Calculated properties

Task: estimate the DFT-r2SCAN result for Sc$_{3}$AlN$_{4}$ (C2/m, No. 12) (remark: without LO-TO splitting).
Answer: top zone-centre optical mode 683 1/cm

Q: What does rev-vdW-DF2 give for Pt$_{2}$SSe$_{2}$Te (P3m1, No. 156)?
A: The softest optical mode frequency at q = 0 (negative if unstable) is -79.03 1/cm.

Task: estimate the RPBE result for HgMg$_{7}$Te$_{8}$ (Pm, No. 6).
Answer: formation energy per atom -0.8 eV/atom

Task: estimate the PET-OMat-S (machine-learned potential) result for BaSi$_{6}$ (Cmcm, No. 63).
Answer: formation energy per atom -0.1 eV/atom

Task: estimate the PBE+D3(BJ) result for tetradymite-type Sb$_{2}$SeTe$_{2}$ (under biaxial strain of -1% in the (0001) plane).
Answer: unit-cell parameter a 4.146 Å, unit cell dimension c 29.62 Å, ρ 6.526 g/cm³, mean NN distance 2.978 Å, shortest bond length from Se to its first coordination sphere 2.985 Å and maximum distance from Se to its first-shell neighbors 2.985 Å
Measurements on unstrained Sb2SeTe2 (rhombohedral tetradymite, R-3m) find a = 4.178, c = 29.896 Å (300 K, hexagonal setting, powder XRD).

Q: What does PBE+U give for SnCrO$_{3}$ (P2$_{1}$/m, No. 11)?
A: The formation energy per atom is -2.0 eV/atom.

Q: What does MACE-MPA-0 (machine-learned potential) give for anti-K2NiF4-type Ba$_{4}$Sb$_{2}$O (-1.5% strain applied along the [110] axis)?
A: The E$_{strain}$ is 1.432 meV/atom and the σ$_{uniaxial}$ (tensile > 0) is -0.829 GPa.

Q: What does PBE+D3(BJ) give for PbHgSeTe (P6$_{3}$mc, No. 186) (under biaxial strain of +1.6% in the (0001) plane) (remark: doubtful)?
A: The average ε$_{∞}$ is 13.34 and the direction-averaged n(0) is 3.652.

Q: What does PET-MAD-S 1.6+D3(BJ) (machine-learned potential) give for InGaS2 (P63mc) (+3% biaxial strain in the (0001) plane)?
A: The average volume per atom is 25 Å^3/atom.

Task: estimate the DFT-PBEsol result for InNa$_{2}$AgO$_{2}$ (I4mm, No. 107).
Answer: average volume per atom 17 Å^3/atom

Q: What does EAM (force field) give for Pd$_{3}$Fe (Pm$\bar{3}$m, No. 221) (at the lattice parameters of Co$_{3}$Fe)?
A: The polycrystalline P-wave velocity is 6.588 km/s, the transverse acoustic velocity v$_{T}$ in polycrystalline form is 2.622 km/s and the Θ$_{D}$ (elastic) is 394.6 K.

Task: estimate the PET-OMat-S (machine-learned potential) result for Ta$_{4}$NbHfC$_{4}$ (C2/m, No. 12).
Answer: softest optical mode frequency at q = 0 (negative if unstable) 89.52 1/cm

Q: What does PET-OMat-S (machine-learned potential) give for CoNi$_{4}$Si$_{10}$ (Immm, No. 71) (under biaxial strain of -2% in the (100) plane)?
A: The average volume per atom is 13 Å^3/atom.

Task: estimate the DFT-PBE result for Mn$_{5}$O$_{8}$ (C2/m, No. 12).
Answer: maximum site-projected spin moment 4.318 Bohr magnetons
Experiment gives it an ordered moment of 2.4 μB (for Mn, 9 K, neutron powder diffraction).

Task: estimate the DFT-PBE result for LaYCr$_{2}$O$_{6}$ (R3, No. 146) (external pressure of 7.5 GPa).
Answer: maximum site-projected spin moment 2.487 Bohr magnetons

Q: What does PW91 give for CoAgZn2 (P4/mmm) (+0.5% biaxial strain in the (001) plane) (remark: without LO-TO splitting)?
A: The top zone-centre optical mode is 224 1/cm.

Q: What does DFT-r2SCAN give for KNa$_{2}$AgO$_{2}$ (I4mm, No. 107)?
A: The bulk modulus B is 43 GPa.

Task: estimate the PET-OMAD-S (machine-learned potential) result for InBN$_{2}$ (P$\bar{6}$m2, No. 187).
Answer: elastic constant C$_{11}$ -1397 GPa, elastic constant C$_{12}$ 1869 GPa, elastic constant C$_{13}$ 112.1 GPa, elastic constant C$_{33}$ 191.3 GPa and elastic constant C$_{44}$ 86.73 GPa

Q: What does DFT-PBEsol give for germanium dioxide (GeO$_{2}$) (P4$_{3}$2$_{1}$2, No. 96)?
A: The softest optical mode frequency at q = 0 (negative if unstable) is 71.32 1/cm and the average ε$_{∞}$ is 2.959.
When GeO2 (P42/mnm) is measured, the electronic permittivity is 4.4 (along c).

Task: estimate the DFT-r2SCAN result for hafnium nitride (HfN) (P6$_{3}$/mmc, No. 194) ((0001)-plane biaxial strain: +1%, cell clamped out of plane) (remark: doubtful).
Answer: Fermi velocity averaged over the Fermi surface 5.010 10⁵ m/s

Task: estimate the PET-OMat-S (machine-learned potential) result for BaCoSnTe$_{4}$ (I$\bar{4}$, No. 82).
Answer: formation energy per atom -0.4 eV/atom

Q: What does SevenNet-l3i5 (machine-learned potential) give for Ag$_{2}$Sn$_{2}$C$_{3}$ (R3m, No. 160)?
A: The average volume per atom is 16 Å^3/atom.

Q: What does DFT-PBE give for a 2D slab of manganese(II) iodide (MnI$_{2}$) (uniaxial strain of +2% parallel to the shortest primitive vector)?
A: The magnetic moment is 0.0 μB per atom.

Q: What does revPBE+D3 give for sinoite (disilicon dinitride oxide) (external pressure of 10 GPa)?
A: The m$_{e}$* is 0.61 m0.

Task: estimate the DFT (LDA) result for AlB$_{5}$N$_{6}$ (P$\bar{6}$m2, No. 187).
Answer: formation energy per atom -1.0 eV/atom

Q: What does PET-MAD-S 1.6 (machine-learned potential) give for In$_{4}$Al$_{4}$P$_{4}$Sb$_{3}$As (R3m, No. 160) (under biaxial strain of -0.5% in the (0001) plane)?
A: The average volume per atom is 26 Å^3/atom.

Q: What does MS2 give for KPdIn (F$\bar{4}$3m, No. 216) (external pressure of 1.5 GPa)?
A: The average DOS within approximately ±0.2 eV of the Fermi level is 0.508 states/eV per atom and the Fermi velocity averaged over the Fermi surface is 5.452 10⁵ m/s.

Task: estimate the WC result for rock-salt tantalum nitride (remark: doubtful).
Answer: Fermi velocity averaged over the Fermi surface 9.415 10⁵ m/s

Task: estimate the DFT-PBE result for Ga$_{2}$NP (P3m1, No. 156) (at the lattice parameters of Al$_{2}$NP).
Answer: average DOS within approximately ±0.2 eV of the Fermi level 0.077 states/eV per atom

Task: estimate the DFT-PBE result for Pb2ZrSnO6 (P4/mmm).
Answer: ρ 8.388 g/cm³, mean NN distance 2.231 Å, unit-cell parameter a 4.161 Å, unit cell dimension c 8.236 Å and mean Sn-site bond distance (CN = 6) 2.065 Å

Task: estimate the PBE+D3(BJ) result for TaSe2 (P63/mmc).
Answer: average DOS within approximately ±0.2 eV of the Fermi level 0.816 states/eV per atom, direction-averaged Drude plasma frequency 2.828 eV, basal-plane Drude plasma energy ħω_p 3.344 eV, ω$_{p}$ ∥ c 1.279 eV, direction-averaged ρλ 17.37 10⁻¹⁶ Ω m² and basal-plane ρλ 12.39 10⁻¹⁶ Ω m²
In experiments on it, the plasma energy is 0.746 eV (along c, from the spectral weight below 2,000 cm⁻¹, by infrared reflectivity, on a single crystal).

Task: estimate the DFT-PBEsol result for Pb$_{3}$Ta$_{2}$O$_{8}$ (C2, No. 5).
Answer: calculated band gap E$_{g}$ 2.9 eV